Calculated properties

crystal; symmetry; system; theory; remark; result; experimental value
Y2NiRuO6; P21/c; -; r2SCAN; -; "highest magnetic moment on any atom 1.57 μ_B; saturation magnetization 0.00 T; lowest energy among non-FM spin configurations, referenced to FM -43 meV per magnetic atom"; -
cubic ZnTe(110); F-43m, #216; -; r2SCAN+rVV10; -; "semi-local DFT ionization potential (IP) 5.36 eV; χ (semilocal DFT) 3.53 eV"; "ionisation energy = 5.76 eV ((110) face); ZnTe (cubic, F-43m): electron affinity = 3.53 eV (298 K)"
RaTaS3; P63/mmc; (11-20) surface; r2SCAN+rVV10; -; E_vac − EF 3.76 eV; -
AgAl8; I4/mmm; (100) surface; r2SCAN; -; surface energy γ 1.01 J/m^2; -
GdMg2Cu; Cmcm; (001) surface; r2SCAN; -; surface energy γ 1.11 J/m^2; -
orthorhombic Sc2InN; Cmcm, #63; -; r2SCAN; the magnetic order is undecided; magnetic moment 0.14 μ_B/atom; -
tetragonal Rb2CdGeTe4; I-42m, #121; -; r2SCAN; -; "calculated density 4.96 g cm⁻³; formation energy with respect to competing phases -13 meV per atom; cohesive energy of the solid 2.68 eV/atom"; -
orthorhombic MgRuGa; Cmcm, #63; -; r2SCAN; -; "calculated density 6.88 g cm⁻³; formation energy with respect to competing phases 30 meV per atom; cohesive energy of the solid 3.88 eV/atom; density of states at the Fermi level 0.36 per eV per atom"; -
orthorhombic CaIn2Se4; Cccm, #66; -; r2SCAN+rVV10; -; static dielectric constant for point-charge screening 13.7; -
orthorhombic Hf24CrGe15; Imm2, #44; -; r2SCAN; -; theoretical energy gap 0.00 eV; -
monoclinic Ta2NbSe2S4; Cm, #8; -; r2SCAN; -; bulk modulus 36 GPa; -
orthorhombic SbAsS3; Pnma, #62; -; HSE06; -; theoretical energy gap 1.96 eV; SbAsS3 (amorphous): optical gap = 1.93 eV (film, 298 K, indirect allowed Tauc fit, as-prepared, optical transmission)